Computed values

| formula | space group | system | lab value | functional | remark | result |
|---|---|---|---|---|---|---|
| TiNbSi (titanium niobium silicide) | P4/nmm | - | - | PET-OMat-S (machine-learned potential) | doubtful: the cell is unstable against strain in DFT | elastic constant C44 58.45 GPa; Poisson's ratio (Hill average) 0.391 |
| ordered Mg0.5Hg0.5Te | Pmn21 | - | - | HSE | - | longest distance from Hg to its first shell of neighbours 2.850 Å |
| V2Ru3In | P4/mmm | - | - | HSE | - | theoretical band gap 0.0 eV |
| Nb2Mo3 | R-3m | - | - | HSE | - | density of states within about 0.2 eV of the Fermi level 0.434 states/eV per atom |
| Cu2Ag intermetallic | Cmcm | - | - | LDA | - | volume 13 Å³ per atom |
| Rb2AgAlI6 | Fm-3m | - | - | GGA-PBEsol | - | lowest optical phonon at the zone centre (negative if imaginary) -33.95 cm⁻¹ |
| ordered MgS0.8Te0.2 | I-4m2 | +2% biaxial strain in (001), no Poisson relaxation | - | GGA-PBEsol | - | static dielectric constant 8 |
| KHF2 | R-3m | - | KHF2 (tetragonal, I4/mcm): formation enthalpy -920.1 kJ/mol (298 K) | r²SCAN+D3(BJ) | - | formation energy -2.4 eV per atom |
| Mn2AgAl3 intermetallic | P4/mmm | - | - | PET-OMat-S (machine-learned potential) | - | volume 14 Å³ per atom |
| ordered Sc0.25Ga0.5Al0.25N | P-4m2 | (110)-plane biaxial strain: -3% | - | r²SCAN | - | volume 12 Å³ per atom |
| B20 PtAl | - | - | - | r²SCAN | - | volume 15 Å³ per atom |
| InGa2N3 (indium gallium nitride) | Imm2 | at p = 2.5 GPa | - | HSE | - | theoretical smallest direct gap 1.973 eV |
| TiTaN2 | Pmmn | - | - | PET-OMat-S (machine-learned potential) | - | volume 10 Å³ per atom |
| TiIrPdCu intermetallic | F-43m | - | - | GGA-PBEsol | - | volume 14 Å³ per atom |
| ordered In0.5Al0.5P | R3m | (11-20)-plane biaxial strain: +1% | - | r²SCAN | - | strain normal to the (11-20) plane -0.627 % |
| ordered Mg0.4Zn0.6Te | I-4m2 | - | - | LDA | - | volume 29 Å³ per atom |
| TiMoS2Te2 | P3m1 | - | - | HSE06+D3(BJ) | - | lowest optical phonon at the zone centre (negative if imaginary) 35.88 cm⁻¹ |
| LiHfIrGe | F-43m | - | - | LDA | - | formation energy -0.8 eV per atom |
| Al1 Hg1 K1 S4 Zn1 | C2 | - | - | r²SCAN | - | formation energy -1.0 eV per atom |
| SnO (tin oxide) | Pca21 | at p = 4 GPa | SnO (P4/nmm) at ambient pressure: band gap 0.7 eV | HSE | doubtful: the cell's symmetry or starting geometry may have kept it from a lower structure | theoretical band gap 1.9 eV |
| NbP (niobium phosphide) | Cmcm | - | NbP (non-centrosymmetric tetragonal, I41md): band gap 0 eV (metallic, no gap) | HSE | - | theoretical band gap 0.0 eV |
| ordered CuIn0.5Al0.5O2 | P2/m | - | - | PET-OMAD-S (machine-learned potential) | - | shear modulus (Hill average) 52.70 GPa; Young's modulus (Hill average) 141.8 GPa; Poisson's ratio (Hill average) 0.346; longitudinal speed of sound in a polycrystal 6.156 km/s; transverse speed of sound in a polycrystal 2.990 km/s; elastic Debye temperature 440.3 K |
| ordered Ba0.5Sr0.5LuSe3 | Cm | - | - | MACE-MPA-0+D3(BJ) (machine-learned potential) | - | lowest optical phonon at the zone centre (negative if imaginary) 43.59 cm⁻¹ |
| Li2MgBr4 (lithium magnesium bromide) | Cmmm | - | - | GGA-PBEsol | - | static dielectric constant 9 |